Formula & Symmetry & System & Method & Calculated Eg^dir [eV] & observed \\
\hline
B3PAsSb & Imm2 & at 6 GPa & hybrid DFT (HSE06) & 1.184 & - \\
Ca2AgCuAs2 & P-6m2 & - & DFT (r2SCAN) & 0.284 & - \\
MgZnO2 & P-4m2 & at 1.5 GPa & TASK & 3.607 & MgZnO2 (alloy, P63mc): band gap 4.5 eV (film) \\
ZnInGaGeN4 & Pm & on the lattice of ZnInGaSnN4 & HISS+SOC & 1.815 & - \\